Simulation summary

marcasite-type osmium diphosphide / MS2 / mean atomic volume 14.6 A^3/atom; vs expt.: volume 14.45 Å³/atom (120 K, diffraction)
CrBr3 (chromium(III) bromide) in R-3 / optB88-vdW (remark: without LO-TO splitting) / highest phonon wavenumber at q = 0 (without LO–TO splitting) 288 1/cm; vs expt.: highest zone-centre phonon 278 cm⁻¹ (rhombohedral BiI3 type, single crystal, Raman spectroscopy)